Ta2LaCeS2 (space group P4mm), Sc_Ce, 1 in 4; DFT (PBE); electronic DOS in a window of about ±0.4 eV centered on the Fermi energy 1.300 states/eV per atom; DOS spin polarization near EF 15.24 %; net magnetic moment of the simulation cell (spin only) 1.548 Bohr magnetons; maximum spin magnetic moment on a single atom 0.425 Bohr magnetons
NiFe2 (10-11) surface (space group P-3m1), 7.9 Å film; DFT (PBEsol); E_vac − EF 5.0 eV
ordered Sn0.5Ge0.5Se2 (space group P2/m), 2D form, 2 layers; PBE+D3(BJ); cleavage energy Ecl 0.4 J/m²
InCuAgCo (space group P3m1); MS2 (remark: doubtful: it includes the strain energy of another functional's geometry); E_f 0.1 eV/atom
GaIn5Sb3As3 (space group Cm); PBEsol+D3(BJ) (remark: doubtful: it includes the strain energy of another functional's geometry); alloy formation enthalpy from the Cm parent compounds In5GaAs6 and In5GaSb6 14.07 meV/atom
Nb2O5 (space group Pmmn); r²SCAN+rVV10; theoretical Eg 2.7 eV [lab value: Nb2O5 (phase not stated): band gap = 3.4 eV (approximate)]
HfZrO4 (space group P-4m2), neutral Cu interstitial, 24-atom cell; DFT (PBE) (remark: doubtful); net magnetic moment of the simulation cell (spin only) 0.000 Bohr magnetons; maximum spin magnetic moment on a single atom 0.000 Bohr magnetons
ordered InSe0.5S0.5 (space group P6_3mc), 2D form, 3 layers; PBE+D3(BJ) (remark: doubtful); electron affinity 5.0 eV
Pb2MgCa2Sr (space group Pmn2_1), Ga_Pb (7-fold site), 25% Ga; HSEsol (remark: doubtful); net magnetic moment of the simulation cell (spin only) 0.167 Bohr magnetons; maximum spin magnetic moment on a single atom 0.091 Bohr magnetons
TaZr2HfO8 (space group I-42m); DFT (PBE) (remark: doubtful: it includes the strain energy of another functional's geometry); alloy formation enthalpy from the I-42m parent compounds HfZr3O8 and HfTa3O8 -1.038 meV/atom
Mg2ZnCd5O8 (space group Cm); AM05; harmonic average of the effective mass of holes over crystal directions 0.512 m_e
beta-tin-type InSb (space group I-4m2), (100) surface, 11.6 Å film; DFT (PBEsol); electronic DOS in a window of about ±0.2 eV centered on the Fermi energy 0.403 states/eV per atom
alpha-ZrSi (space group Pnma); DFT (PBEsol); lattice constant a 6.948 Å; lattice parameter b 3.775 Å; c lattice constant 5.280 Å; D_calc 5.723 g/cm3; mean nearest-neighbour (NN) spacing 2.589 Å; shortest interatomic distance 2.458 Å [lab value: a = 6.993, b = 3.784, c = 5.3 Å (powder, Debye-Scherrer XRD, on the paper's own axes), density = 5.56 g/cm³ (B27 orthorhombic)]
Nb2Hf4C3N3 (space group Pm); PET-OMat-S (machine-learned potential); E_f -1.3 eV/atom
SnCu3 (0001) surface (space group P6_3/mmc), 6.3 Å film; PET-MAD-S 1.6 (machine-learned potential); γ_surf 1.1 J/m²
W2MoO9 (space group Cmmm); r²SCAN+rVV10 (remark: doubtful); conduction-band effective mass 0.26 m_e